Computed values

We ran DFT-r2SCAN on hexagonal ε-niobium(III) nitride and found that its shear elastic modulus is 76 GPa. In experiments on NbN (hexagonal epsilon, P63/mmc), the shear modulus is 201 GPa (ceramic, 300 K, ultrasonic measurements).

When K3Hg8In3 (space group Immm) is calculated with r²SCAN+rVV10, the shear elastic modulus is 9 GPa and the elastic modulus is 24 GPa.

When AgHg2GaSe4 (space group I-4) is calculated with r²SCAN+rVV10, the shear elastic modulus is 14 GPa and the elastic modulus is 40 GPa.

When Ti2NbPd (space group P4/mmm) is calculated with DFT-r2SCAN, the shear elastic modulus is 53 GPa and the elastic modulus is 141 GPa.

We ran r²SCAN+D4 on Th2SiCl2 (space group P-3m1) and found that its shear elastic modulus is 17 GPa and its elastic modulus is 44 GPa.

We ran r²SCAN+D4 on Ge2Se (space group Cmcm) and found that its shear elastic modulus is 24 GPa and its elastic modulus is 58 GPa.

When CdAlAsSe (space group R3m) is calculated with DFT-r2SCAN, the shear elastic modulus is 28 GPa and the elastic modulus is 74 GPa.

When ScHf5N6 (space group C2/m) is calculated with DFT-r2SCAN, the shear elastic modulus is 174 GPa and the elastic modulus is 431 GPa.